MS1 run on rhombohedral Bi2Ge3S3Te3 (space group R3m) finished: density of states N(E) averaged over approximately EF ± 0.4 eV = 0.261 states/eV per atom
BLYP+U run on monoclinic Mg2Cr2O7 (space group C2/m), all spins aligned parallel finished: maximum spin magnetic moment on a single atom = 1.409 μ_B
rev-vdW-DF2 run on SbAlI6 (space group C2/m) finished: electron band mass = 0.99 m_0
DFT-PBEsol run on orthorhombic K2HfHF5 (space group Amm2) finished: lowest photon energy hν with α ≥ 10 μm⁻¹ = 5.249 eV, optical reflectance for 589 nm light = 6.211 %, optical constant n at 589 nm = 1.664, extinction coefficient k at 589 nm = 0.000, optical constant n at 193 nm = 1.558, extinction coefficient k at 193 nm = 0.154
DFT (LDA) run on rhombohedral Si5CSn4 (space group R3m) (remark: doubtful: it includes the strain energy of another functional's geometry) finished: formation energy from the elements = 0.4 eV atom⁻¹
DFT-r2SCAN run on monoclinic Ba4PbSeI2 (space group P2/m) finished: formation energy from the elements = -1.7 eV atom⁻¹
mBJ run on tetragonal BaLa2MgS5 (space group I4/mcm) finished: calculated minimum direct band gap = 2.149 eV
MACE-MPA-0 (machine-learned potential) run on ZnAuSb (space group P63mc) (remark: without LO-TO splitting) finished: highest optical phonon frequency at Γ = 125 cm⁻¹
DFT-r2SCAN run on tetragonal Mg4NiSTe4 (space group I-4) finished: density of states N(E) averaged over approximately EF ± 0.2 eV = 0.434 states/eV per atom, spin polarisation near the Fermi level = -99.95 %, maximum spin magnetic moment on a single atom = 1.233 μ_B
revTPSS run on rock-salt YN (space group Fm-3m), -1.5% biaxial strain in (111), no Poisson relaxation (remark: doubtful: the gap is so narrow that the bands may be crossed or inverted) finished: calculated minimum direct band gap = 0.441 eV; vs measured: unstrained YN (Fm-3m): smallest direct gap 1.45 eV (powder, optical absorption edge)
DFT-PBEsol run on LuPt5 (space group P6/mmm) finished: V/N = 18 Å3/atom
DFT-PBEsol run on orthorhombic Ru3CoPt2Ni2 (space group Pmmm) finished: V/N = 13 Å3/atom